DFT (PBEsol) run on CoPt₃ [Pm-3m], under uniaxial strain of -1.5% in the [110] direction (remark: doubtful) finished: magnetic moment = 0.7 μB per atom; vs lab value: unstrained Co0.25Pt0.75 (Pm-3m): saturation moment per atom 0.7 μB
r2SCAN+rVV10 run on CrHfCN [P2₁/c] finished: magnetic moment = 0.7 μB per atom
SCAN run on Cu₂CoAl₃ [P4/mmm] finished: magnetic moment = 0.1 μB per atom
rVV10 run on UAu₂ [Cmcm] finished: magnetic moment = 0.9 μB per atom
r2SCAN meta-GGA run on Co₂CuAl [P4/mmm] finished: magnetic moment = 0.6 μB per atom
r2SCAN meta-GGA run on Ni₅Al [P4/mmm] finished: magnetic moment = 0.3 μB per atom
TM run on Fe₅Ir [Amm2] (remark: doubtful) finished: magnetic moment = 0.1 μB per atom
GAM run on Co₄InSn₂Sb [I4/mmm], cell parameters taken from Ag₄InSn₂Sb finished: magnetic moment = 0.8 μB per atom
N12 run on MnNi₂ [C2/m] finished: magnetic moment = 0.0 μB per atom
mTASK run on Mn₂C [I4/mcm] finished: magnetic moment = 2.0 μB per atom
DFT (PBEsol) run on OsCuC₅N₆O [I4mm] finished: magnetic moment = 0.1 μB per atom
DFT (PBEsol) run on TiCo2Ni [I-4m2] finished: magnetic moment = 0.5 μB per atom
LAK run on IrTl₂PO₈ [Cmmm] finished: magnetic moment = 0.1 μB per atom
DFT (PBEsol) run on Mn3IrRhSe8 [Cm], at 4 GPa (remark: not the ground state) finished: magnetic moment = 0.6 μB per atom
optB88-vdW run on TiAlO₃ [Pnma] finished: magnetic moment = 0.2 μB per atom
DFT (PBEsol) run on CoPd₃Ni [Cm] finished: magnetic moment = 0.7 μB per atom